First-principles data

At the r2SCAN+rVV10 level, the (4 0 -1) surface plane of Bi<sub>2</sub>SbSe<sub>4</sub> (C2/m) shows a surface energy σ of 0.16 J/m^2.
According to r2SCAN+rVV10, AlSiSe<sub>3</sub> (P-31m) has a volume per atom of 22.8 Å³ per atom.
At the r2SCANh level, the barium tin oxide Ba<sub>2</sub>Sn<sub>3</sub>O<sub>8</sub> (C2/m) shows a computed minimum direct band gap of 4.27 eV, a computed band-gap energy (incl. SOC) of 3.73 eV, a density ρ of 6.03 g/cm3 and an energy relative to competing phases of 52 meV per atom.
According to PBEsol, intermetallic BaAg<sub>4</sub>Al<sub>6</sub> (P-6m2) has an intrinsic resistivity at 300 K of 17.5 μΩ cm.
According to r2SCAN, NiV<sub>2</sub>Te<sub>2</sub>O<sub>10</sub> (P-1) has a volume per atom of 11.9 Å³ per atom. Measurements on it find a volume of 11.92 Å³/atom (293 K, diffraction).
According to r2SCAN+rVV10, the (1 3 1) surface plane of cesium hafnium selenide Cs<sub>2</sub>Hf<sub>3</sub>Se<sub>6</sub> (C2/m) has a work function Φ of 2.72 eV.
At the r2SCAN level, the (11-20) surface plane of CeSiBO<sub>5</sub> (P3<sub>1</sub>) (remark: may be polar) shows a surface energy σ of 0.87 J/m^2.
At the r2SCAN level, the (1 1 2) surface plane of intermetallic Pr<sub>2</sub>PdGa<sub>7</sub> (P-4m2) shows a work function Φ of 3.98 eV.
At the HSE06, on the structure from r2SCAN+rVV10 level, the yttrium scandium selenide YScSe<sub>3</sub> (Cmcm) shows an ε<sub>∞</sub> (HSE06) of 8.24.
At the time-dependent r2SCAN level, the titanium molybdenum boride Ti<sub>3</sub>Mo<sub>3</sub>B<sub>4</sub> (Amm2) shows a main EELS peak energy (TDDFT) of 23.4 eV.
At the r2SCAN level, the (01-12) surface of Mn2InCr3Se8 (R-3m) (remark: may be polar) shows a surface energy σ of 0.62 J/m^2.
At the phonons alone in r2SCAN, at 300 K level, intermetallic Ca<sub>6</sub>RhPt (P-31c) shows an electron mean free path λ at 300 K (r2SCAN) of 13.3 nm.
According to r2SCAN, the tantalum germanide Ta<sub>2</sub>Ge (Pnma) has a density ρ of 14.28 g/cm3, an energy relative to competing phases of 6 meV per atom, an E<sub>coh</sub> of 6.93 eV/atom and an electronic DOS g(E<sub>F</sub>) of 0.33 per eV per atom.
At the r2SCAN level, the nickel titanium oxide NiTi<sub>2</sub>O<sub>5</sub> (Cmcm) shows a modulus of rigidity of 74 GPa and a Young's modulus of elasticity of 196 GPa.
At the r2SCAN+rVV10 level, YNi2Ga2 (I4/mmm) shows a volume per atom of 16.0 Å³ per atom.
According to PBEsol, Sc<sub>3</sub>GeS<sub>2</sub> (Immm) (wavelength: 633, thickness: 10) has a minimum ħω_p over polarizations of 3.98 eV, a second-largest principal plasma energy ħω_p as a fraction of the largest of 0.90, a R(633 nm) of 43 %, a LSPR quality factor −ε′/ε″ (λ = 633 nm) of 0.00, a L* colour parameter of 72 and a CIELAB a* of -1.
At the r2SCAN level, the (3 3 1) surface plane of pyrochlore samarium dititanate shows a surface energy σ of 1.16 J/m^2.
At the r2SCAN level, the (01-12) surface plane of copper iron oxide CuFeO<sub>3</sub> (R-3) shows a surface energy σ of 0.99 J/m^2.
At the PBEsol, from the optical spectrum level, intermetallic Sc<sub>2</sub>Sn<sub>5</sub> (Pmmn) (wavelength: 633, thickness: 10) shows a plasma frequency of the conduction electrons of 4.34 eV.
At the r2SCAN level, intermetallic Ni<sub>3</sub>Ga (Pm-3m) shows an E<sub>f</sub> of -0.28 eV/atom.
According to r2SCAN+rVV10, the (1 0 5) surface plane of La<sub>5</sub>Sb<sub>4</sub>Te (Immm) has a surface energy σ of 0.67 J/m^2.
According to an optimally tuned hybrid with spin-orbit coupling, chalcopyrite copper aluminum disulfide has a computed band-gap energy of 3.54 eV. As measured, it has a band gap of 3.5 eV (chalcopyrite).
According to r2SCAN, the (1 1 0) surface plane of silver pyrosilicate (Ag<sub>6</sub>Si<sub>2</sub>O<sub>7</sub>) (P2/c) has a surface energy σ of 0.56 J/m^2.
At the HSE06 level, zircon-type holmium chromate (remark: 4f levels left out) shows a computed band-gap energy of 2.23 eV.
At the r2SCAN level, Sr3Ga4O9 (P-1) shows a bulk modulus K of 82 GPa.
At the r2SCAN, for the best-conducting or the mean polarisation level, intermetallic Mg<sub>2</sub>IrAl (P6<sub>3</sub>/mmc) (remark: above a zero of ε1 at 1.89 eV that is too damped to count) shows an E<sub>pl</sub> of the lowest plasmon mode (best-conducting or average polarization) of 4.17 eV.
At the r2SCAN level, intermetallic Mg<sub>2</sub>MnPd<sub>6</sub> (Pnma) shows a largest atomic magnetic moment of 4.15 μB, a μ<sub>0M</sub> of 0.00 T, a magnitude of the spin polarisation of the Fermi-level density of states of 0.00 % and a ferromagnetic stabilization energy relative to the lowest competing magnetic order of -19 meV per magnetic atom.
At the r2SCAN level, indium oxyhydroxide (InO(OH)) (Pmn2<sub>1</sub>) shows a r2SCAN Boltzmann-transport lattice thermal conductivity κ<sub>l</sub> along the best-conducting direction at 300 K of 22.47 W m⁻¹ K⁻¹.
At the HSE06 with spin-orbit coupling where it matters, over all directions level, BaAu<sub>2</sub>SiSe<sub>4</sub> (I222) shows an electron effective mass of 0.28 m_e.
According to r2SCAN, the calcium neodymium niobium oxide Ca<sub>2</sub>NdNbO<sub>6</sub> (Pc) has a volume per atom of 13.4 Å³ per atom.
At the r2SCAN level, KAuSn (C2/m) shows a volume per atom of 30.4 Å³ per atom.
According to DD-RSH-CAM, Föppl-structure lithium peroxide has a computed band-gap energy of 7.33 eV. In the lab, it shows an optical gap of 3.0 eV (powder, 295 K, UV/Vis diffuse reflectance).